Simulation summary

Calculations on a sheet of WMoS4 [Pm] (3 layers) with LDA (remark: doubtful) yield an electron affinity of 4.52 eV.
With PBE, we obtain for a neutral Zn vacancy (next to 4 Te) in Zn3SSeTe [P3m1] (36-atom cell) a mean outward shift of the defect site's first shell of neighbours of -0.263 Å and a largest shift of a host atom of 0.289 Å.
Calculations on the (110) surface of diamond (carbon) (8.8-Å-thick slab passivated with hydrogen) with PBE yield a distance between the film's outermost nuclei other than H of 7.525 Å and a shortest distance between two atoms other than H of 1.525 Å.
With r2SCAN+rVV10, we obtain for a Sb_Te center (site 3 of 5) in monoclinic ordered W0.5Mo0.5Se0.75Te1.25 [No. 6] (20% Sb substitution) a density of states within about 0.4 eV of the Fermi level of 0.350 states/eV per atom.
Calculations on orthorhombic HfTiN [No. 65] with PBE (remark: without LO-TO splitting) yield a highest zone-center phonon frequency of 590 cm⁻¹.
Experiment gives AlAs (phase not stated) a density of 3760 kg/m³, or 3.76 g/cm³ (4 K). Calculations on wurtzite aluminum arsenide with PBEsol yield a lattice constant a of 4.008 Å, a lattice constant c of 6.587 Å, a density of 3.692 g/cm³, a mean distance to the nearest neighbour of 2.457 Å and a mean distance from As to its 4 nearest neighbours of 2.460 Å.
Calculations on a (311) film of gold (Au) (thickness ~9 Å, Ag replacing the outermost Au atoms) with LDA yield a calculated band gap of 0.00 eV.
With r2SCAN, we obtain for the (10-11) surface of ilmenite CdTiO3 [R-3] (8.7 Å film) a mean distance to the nearest neighbour of 1.917 Å, a distance between the film's outermost nuclei of 8.108 Å and a shortest distance between two atoms of 1.766 Å.
Calculations on trigonal ordered ZnS0.5Te0.5 [No. 156] with vdW-DF-cx yield a calculated gap between filled and empty levels of 0.450 eV.
Calculations on monoclinic ScBiSb2Te6 [No. 6] with PBE+D3(BJ) yield a density of 6.667 g/cm³, a mean distance to the nearest neighbour of 2.955 Å, a lattice constant a of 7.398 Å, a lattice constant b of 4.230 Å, a lattice constant c of 10.36 Å and a β of the conventional cell of 104.1 °.
With PBE0@PBE, we obtain for the (10-10) surface of hexagonal diamond silicon (16.7-Å-thick slab passivated with hydrogen) (remark: doubtful: differences from other cells or methods may come from unequal k-meshes, smearings or other settings) an electron affinity of 3.21 eV.
Experiment gives bulk ZnS (2H, P63mc) a band gap of 3.91 eV (2 K, gap at Gamma). Calculations on the (11-20) surface of wurtzite ZnS [P63mc] (11.3 Å film) with HSE06@PBE yield a calculated smallest direct gap of 3.787 eV.
Calculations on a sheet of alpha-platinum dioxide [No. 164] (1 monolayer) with PBE+D3(BJ) yield an electron affinity of 5.30 eV.
Calculations on a Se_N center in trigonal TaNbN [No. 156] (1/9 substitution) with PBEsol yield a density of states within about 0.4 eV of the Fermi level of 0.478 states/eV per atom.
With SCAN, we obtain for monoclinic ordered Hf0.5Ti0.5MoO4 [No. 10] (remark: doubtful: it includes the strain energy of another functional's geometry) a formation energy of -2.80 eV per atom.
Calculations on a V_Si⁰ center (site 1 of 9) in rhombohedral ordered Ge0.1Si0.9 [No. 160] (30-atom supercell, Ge-rich conditions) with SevenNet-l3i5 (machine-learned potential) yield a formation energy of 2.46 eV.
With LDA, we obtain for a neutral Te vacancy in Cd3Se2Te [Cmc21] (36-atom cell, from the pure elements) (remark: doubtful: it includes the strain energy of another functional's geometry) a formation energy of 3.35 eV.
Experiment gives Ni3Ga4 (Ia-3d) a volume of 13.27 Å³/atom (diffraction). With SevenNet-0 (machine-learned potential), we obtain for monoclinic Ni3Ga4 [No. 12] a volume of 14.5 Å³ per atom.
With PBEsol, we obtain for the (001) surface of MnFeAl2Sn2 [P-4m2] (17.9 Å film) a surface energy of 1.01 J/m².
With r2SCAN, we obtain for Ti3AlN4 [P3m1] a formation energy of -1.49 eV per atom.
Calculations on an Al_Si center (site 2 of 4) in monoclinic Ti3PtSi4 [No. 6] (6.25% Al substitution) with PBEsol yield a lattice constant a of 4.982 Å, a lattice constant b of 3.732 Å, a lattice constant c of 6.267 Å, a mean distance from the doped site to its 9 nearest neighbours of 2.660 Å and a change in volume per atom of 0.531 %.
Calculations on the (11-20) surface of SnGe2SeTe2 [P3m1] (4.2 Å film) with LDA yield a surface energy of 0.35 J/m².
Calculations on the (0001) surface of hexagonal lanthanum chloride (8.7 Å thick layer) with PBE yield an electron affinity of 3.57 eV.
With PBE+D3(BJ), we obtain for monoclinic NbWSe4 [No. 12] a formation energy of -0.70 eV per atom.